{"formula": "As3Ga6NPSb", "sg": "No. 6", "xc": "r2SCAN", "V/N [Å³ per atom]": 21.0}
{"formula": "TaRu3Co2Al4", "sg": "Amm2", "xc": "r2SCAN", "V/N [Å³ per atom]": 13.2}
{"formula": "CuGa4", "sg": "No. 152", "xc": "PBEsol", "V/N [Å³ per atom]": 16.4}
{"formula": "cadmium silicon diphosphide (CdSiP2)", "sg": "No. 122", "xc": "PET-OMAD-S (machine-learned potential)", "V/N [Å³ per atom]": 20.9}
{"formula": "Al6CoGa2", "sg": "No. 189", "xc": "PET-OMat-S (machine-learned potential)", "V/N [Å³ per atom]": 16.0}
{"formula": "AuPt3Zn4", "sg": "No. 123", "xc": "SevenNet-l3i5 (machine-learned potential)", "V/N [Å³ per atom]": 15.1}
{"formula": "BiLa4Sb2Te", "sg": "No. 2", "xc": "PBEsol", "V/N [Å³ per atom]": 33.7}
{"formula": "zirconium(IV) fluoride (ZrF4)", "sg": "No. 68", "xc": "PET-OMat-S+D3(BJ) (machine-learned potential)", "V/N [Å³ per atom]": 12.6, "measured": "ZrF4 (P42/m): volume 12.04 Å³/atom (293 K, diffraction)"}
{"formula": "F6LuRb3", "sg": "No. 12", "xc": "r2SCAN", "V/N [Å³ per atom]": 20.5}
{"formula": "Se4Zr5", "sg": "No. 87", "xc": "PET-OMat-S (machine-learned potential)", "V/N [Å³ per atom]": 22.3}
{"formula": "Pt3Cu2Al3", "sg": "P4mm", "xc": "PBEsol", "V/N [Å³ per atom]": 14.1}
{"formula": "L12 MgPt3", "xc": "EAM (force field)", "V/N [Å³ per atom]": 15.6, "measured": "MgPt3 (P4/mmm): volume 14.00 Å³/atom (diffraction)"}